Task: estimate the DFT (PBEsol) result for Nb_Ta (site 1 of 2) in titanium tantalum tungsten nitride TiTa2WN4 in P3m1 (1 in 8).
Answer: density of electronic states g(E) within roughly 0.4 eV on either side of the Fermi level 0.253 states/eV per atom

Q: What does DFT-LDA give for the ordered In0.5Al0.5S (010) surface in Ima2 (18.0 Å film) (remark: doubtful: it includes the strain energy of another functional's geometry)?
A: The specific surface energy is 0.48 J m-2.

Task: estimate the WC result for permingeatite (Cu3SbSe4).
Answer: density of electronic states g(E) within roughly 0.4 eV on either side of the Fermi level 0.366 states/eV per atom

Q: What does sX-LDA give for CuLi2PS4 in Aem2?
A: The calculated E_gap is 3.16 eV.

Q: What does MACE-MPA-0 (machine-learned potential) give for Sc_Hf (13-fold site) in Hf-Rh-Sn compound Hf6RhSn2 in P-62m (1 in 18)?
A: The energy of substitution is -0.26 eV.

Q: What does r2SCAN meta-GGA give for a (010) film of Ti2Nb2In (about 11 Å thick (on the ordered crystal's own axes), with Sn for the outermost In) (remark: doubtful: the cell isn't fully relaxed)?
A: The net magnetic moment μ is 0.48 μB per atom.

In the lab, ZrGeO4 (I41/a) shows a bulk modulus of 238 GPa (high-pressure angle-dispersive powder X-ray diffraction).
Q: What does HSE06 hybrid DFT give for scheelite ZrGeO4?
A: The bulk modulus is 231 GPa.

Q: What does r2SCAN meta-GGA give for a neutral Cu vacancy in FePtCu in Imm2 (27-atom cell)?
A: The average outward displacement of the defect's nearest neighbors is -0.025 angstrom and the largest host-atom relaxation distance is 0.062 angstrom.